Simulation summary

V2Mn4GeSi (I4mm) was studied in r2SCAN+rVV10 (remark: doubtful: it includes the strain energy of another functional's geometry), where its E − E(P4/mmm order, 100% unlike pairs) equals 105.5 meV/atom.
YFeB (yttrium iron boride) (P4/nmm) (+3% biaxial strain parallel to (001), zero out-of-plane strain) was studied in DFT (PBEsol), where its DOS within ~0.2 eV of EF equals 1.044 states/eV per atom and its strain energy per atom equals 12.87 meV/atom.
Within rMS-RPBEl, ScHfN (P-6m2) is found to have a DOS within ~0.2 eV of EF of 0.376 states/eV per atom.
Within WC, FeB2 (iron boride) (P6/mmm) is found to have an atomic volume of 7.2 Å3/atom. In the lab, it shows a volume of 8.12 Å³/atom (diffraction).